First-principles data

Within r2SCAN, CrRu (Pm-3m) is found to have a density ρ of 9.481 g/cc, an avg. NN distance r$_{NN}$ of 2.592 Å, a length of lattice vector a of 2.993 Å and an avg. NN distance at the Cr site (8 neighbors) of 2.592 Å.
BaSrF$_{2}$ (R$\bar{3}$m) was studied in LDA, where its lowest zone-center optical phonon frequency (negative if imaginary) equals 74.18 1/cm.
Sr$_{2}$CuPd$_{3}$P$_{4}$ (P$\bar{4}$m2) was studied in PET-OMat-S (machine-learned potential), where its average volume per atom equals 18.2 Å3/atom.
Cu$_{4}$TeSe$_{5}$ (I4/m) was studied in PBEsol, where its reflectivity R(λ = 589 nm) equals 65.56 %, its refractive index at a wavelength of 589 nm equals 2.503, its optical extinction coefficient at a wavelength of 589 nm equals 4.099, its refractive index at a wavelength of 193 nm equals 1.269 and its optical extinction coefficient at a wavelength of 193 nm equals 1.755.
Within PET-OMat-S (machine-learned potential), Ru2Co3Si10 (R-3m) is found to have a bulk elastic modulus of 155 GPa.
ScTe$_{4}$ (P4/mcc) was studied in MACE-MPA-0 (machine-learned potential), where its C44 equals 8.91 GPa, its Poisson's ratio ν$_{H}$ in the Hill approximation equals 0.180, its speed of sound (longitudinal, polycrystalline) equals 2.521 km/s, its aggregate shear-wave velocity V$_{S}$ equals 1.575 km/s and its Debye characteristic temperature from elastic data equals 161.0 K.
TiMo$_{6}$ (Fmmm) was studied in PBEsol, where its Debye characteristic temperature from elastic data equals 442.6 K.
Within r2SCAN, SrIrCo (Imma) is found to have a magnetic moment per atom of 0.66 Bohr magnetons per atom.
CsTaBr6 (C2/m) was studied in PBEsol, where its theoretical minimum direct band gap equals 1.868 eV.
C$_{7}$H$_{5}$IO$_{2}$ (P2$_{1}$) was studied in vdW-DF, where its electron effective mass equals 4.41 mₑ.
Within HSE12s+SOC, Ta$_{2}$NbW$_{5}$ (Cmmm) (remark: doubtful: it includes the strain energy of another functional's geometry) is found to have a configurational energy (I4/mmm ordering taken as zero) of 7.321 meV atom⁻¹.
HgI (I4/mmm) (-3% biaxial strain in the (001) plane, other dimensions held) was studied in DD-r²SCANH, where its theoretical band-gap energy equals 2.26 eV. Experiment gives HgI (I4/mmm) a band gap of 2.37 eV (at 300 K, by optical absorption, on a single crystal).
NaGaCl$_{3}$Br (Cm) was studied in GLLB-SC, where its theoretical minimum direct band gap equals 6.692 eV.
C$_{26}$H$_{8}$I$_{2}$F$_{14}$N$_{2}$O$_{4}$ (P$\bar{1}$) was studied in SevenNet-l3i5+D3(BJ) (machine-learned potential), where its E$_{form}$ equals -0.68 eV per atom.
cubic potassium tantalate was studied in HSE06, where its theoretical minimum direct band gap equals 4.236 eV, its G$_{Hill}$ equals 136.9 GPa, its VRH Young's modulus equals 338.1 GPa, its C11 equals 466.2 GPa, its C12 equals 85.14 GPa and its C44 equals 109.5 GPa. Experiment gives it a smallest direct gap of 4.35 eV (single crystal, spectroscopic ellipsometry), a shear modulus of 124 GPa, a Young's modulus of 316 GPa, a C11 of 431 GPa (cubic, single crystal, 298 K), a C12 of 102.7 GPa (cubic perovskite, single crystal, Brillouin scattering) and a C44 of 109 GPa (at room temperature).
Within LDA, GaBN$_{2}$ (Pmma) (remark: doubtful: it includes the strain energy of another functional's geometry) is found to have an E$_{form}$ of -0.86 eV per atom.
SmMn$_{2}$Sn$_{2}$ (I4/mmm) was studied in PBEsol+DMFT, where its highest long-lived on-site d-electron moment in the paramagnetic (PM) phase equals 3.374 μ_B and its largest equal-time local magnetic moment of any d shell equals 3.550 μ_B.
Zr$_{2}$AuIn$_{3}$ (R$\bar{3}$m) was studied in MS2, where its reflectivity R(λ = 589 nm) equals 47.54 %, its optical extinction coefficient at a wavelength of 589 nm equals 2.560, its refractive index at a wavelength of 193 nm equals 1.164 and its optical extinction coefficient at a wavelength of 193 nm equals 2.391.
Within PBEsol, Ta$_{2}$Mn$_{3}$Au (P6$_{3}$/mmc) is found to have a bulk elastic modulus of 262 GPa.
SnGe$_{5}$Se$_{6}$ (P2/m) was studied in r2SCAN, where its E$_{form}$ equals -0.17 eV per atom.
SiSn (Pnnm) was studied in r2SCAN, where its bulk elastic modulus equals 64 GPa.
NaAgGaBO$_{4}$ (I$\bar{4}$) was studied in RPA@r²SCAN, where its E$_{form}$ equals -1.88 eV per atom.
Hf$_{2}$CoIn (P4/mmm) (spins ferromagnetic) was studied in PBEsol+SOC, where its electronic DOS in a window of about ±0.4 eV centered on the Fermi energy equals 0.935 states/eV per atom, its maximum spin magnetic moment on a single atom equals 0.699 μ_B and its magnitude of the largest atomic orbital magnetic moment equals 0.024 μ_B.
BaSnCu2P2 (P-3m1) was studied in rSCAN, where its electronic DOS in a window of about ±0.2 eV centered on the Fermi energy equals 0.249 states/eV per atom.
lithium stannate (Cmc2$_{1}$) was studied in r2SCAN (remark: doubtful: it includes the strain energy of another functional's geometry), where its E$_{form}$ equals -1.91 eV per atom.
Sc4FeCo (P4/mmm) was studied in PBEsol, where its electronic DOS in a window of about ±0.2 eV centered on the Fermi energy equals 0.697 states/eV per atom, its spin polarisation near the Fermi level equals 6.48 % and its maximum spin magnetic moment on a single atom equals 0.664 μ_B.
Within r2SCAN, BaCa$_{3}$Rh$_{6}$Cu$_{2}$ (R3m) (-1.2% uniaxial strain along [0001]) is found to have a mean transverse normal strain of 0.312 %.
TlAgMnSnCl$_{6}$ (R3) was studied in LDA, where its average volume per atom equals 24.3 Å3/atom.
Within PBEsol, Pt5Zn3 (Cmmm) (+1% uniaxial strain along [001]) is found to have an average volume per atom of 14.3 Å3/atom.
PtRuNi$_{2}$Al$_{4}$ (Amm2) was studied in MACE-MPA-0 (machine-learned potential), where its G$_{Hill}$ equals 72.99 GPa, its VRH Young's modulus equals 193.2 GPa, its Poisson's ratio ν$_{H}$ in the Hill approximation equals 0.324, its speed of sound (longitudinal, polycrystalline) equals 5.821 km/s, its aggregate shear-wave velocity V$_{S}$ equals 2.971 km/s and its Debye characteristic temperature from elastic data equals 420.5 K.
Within r2SCAN, Nb$_{2}$Si$_{3}$C$_{5}$ (I$\bar{4}$m2) (-3.6% biaxial strain in the (001) plane, other dimensions held) is found to have an avg. NN distance r$_{NN}$ of 1.903 Å, a minimum first-shell distance around C of 1.851 Å and a longest C–neighbour distance in the first coordination sphere of 2.061 Å.
Co$_{6}$Ni$_{2}$AgAl$_{6}$ (Fmmm) was studied in PBEsol, where its electronic DOS in a window of about ±0.4 eV centered on the Fermi energy equals 0.736 states/eV per atom, its spin polarisation near the Fermi level equals -40.37 % and its maximum spin magnetic moment on a single atom equals 1.216 μ_B.